Calculated properties

double perovskite tricalcium tungstate, -1.2% biaxial strain in the (100) plane; HSE06; lattice constant a 5.555 Å; lattice constant b 5.738 Å; lattice constant c 9.595 Å; density 5.245 g/cm³; mean distance to the nearest neighbour 2.026 Å; shortest distance from Ca to its first shell of neighbours 2.252 Å; vs experimental value: Ca3WO6 (P21/c): a = 5.54, b = 5.79 Å (powder XRD, on the paper's own axes)
InV2 in I4/mmm, +3% uniaxial strain along [001]; r2SCAN; lattice constant a 3.161 Å; lattice constant c 9.675 Å; density 7.446 g/cm³; mean distance to the nearest neighbour 2.628 Å; shortest distance from In to its first shell of neighbours 2.920 Å; longest distance from In to its first shell of neighbours 3.161 Å